First-principles data

rhombohedral ScIn2AlO6 [R3, no. 146] / PBE / formation energy -2.37 eV/atom
orthorhombic lead hafnate [Amm2, no. 38], +2.4% biaxial strain in the (100) plane / GLLB-SC / direction-averaged hole mass mh (harmonic mean) 0.698 m₀
La2YTi3O9 [P4/mmm] / optB88-vdW / electronic density of states near the Fermi level (within about 0.4 eV) 0.428 states/eV per atom
tetragonal Ag6InPb [P4/mmm, no. 123] / PBEsol / atomic volume 18.5 A^3/atom
L10 NiFe / LDA (remark: doubtful: it includes the strain energy of another functional's geometry) / configurational energy (R-3m ordering taken as zero) -54.25 meV/atom
monoclinic germanium dioxide [C2/c, no. 15] / PW91 / atomic volume 16.7 A^3/atom; vs expt.: GeO2 (P42/mnm): volume = 9.21 Å³/atom (diffraction)
hunchunite (Au2Pb), -1% biaxial strain in the (001) plane / PBEsol / softest optical mode frequency at q = 0 (negative if unstable) -28.79 cm⁻¹
β-germanium nitride [P6_3/m, no. 176] / LDA / calculated density 5.302 g cm⁻³ / average nearest-neighbor distance 1.831 Å / a-axis lattice constant 8.029 Å / unit cell dimension c 3.073 Å / minimum pair distance r_min around Ge sites 1.829 Å; vs expt.: a = 8.028, c = 3.077 Å (β); Ge3N4 (hexagonal): density = 5.25 g/cm³ (powder, 298 K)
hexagonal LaGaPb [P6_3/mmc, no. 194] / LAK / electronic density of states near the Fermi level (within about 0.2 eV) 0.266 states/eV per atom
orthorhombic Sn2S3Se [Ima2, no. 46], -1% biaxial strain in the (001) plane / PBEsol / longest Sn bond length in the first coordination shell 2.682 Å / lattice strain perpendicular to the (001) planes 0.543 %
tetragonal SbTe4 [P4/mcc, no. 124] / TPSS (remark: doubtful) / electronic density of states near the Fermi level (within about 0.2 eV) 0.323 states/eV per atom
trigonal In3NPAs [P3m1, no. 156] / LDA (VWN) / electronic density of states near the Fermi level (within about 0.2 eV) 0.116 states/eV per atom
tetragonal YBi2O4Cl [P4/mmm, no. 123], +2.25% biaxial strain in the (110) plane, other dimensions held / PET-OMat-S+D3(BJ) (machine-learned potential) / strain-induced change in total energy 8.677 meV/atom / average in-plane stress (σxx + σyy)/2 (tensile > 0) 3.571 GPa
ScBiMn2O6 [R3], +3.6% uniaxial strain along [0001] / PBE (remark: doubtful: the gap is so narrow that the bands may be crossed or inverted) / computed energy band gap 0.12 eV
monoclinic YLuSi2O7 [C2, no. 5] / PBEsol (remark: without LO-TO splitting) / highest phonon wavenumber at q = 0 (without LO–TO splitting) 1073 cm⁻¹
hexagonal RuCo5Cu [P-6m2, no. 187] / SevenNet-l3i5 (machine-learned potential) / single-crystal elastic constant C44 67.58 GPa / VRH Poisson's ratio 0.339 / longitudinal sound velocity vl (polycrystalline) 5.596 km/s / isotropic aggregate VS 2.763 km/s / elastic Debye temperature θD 407.2 K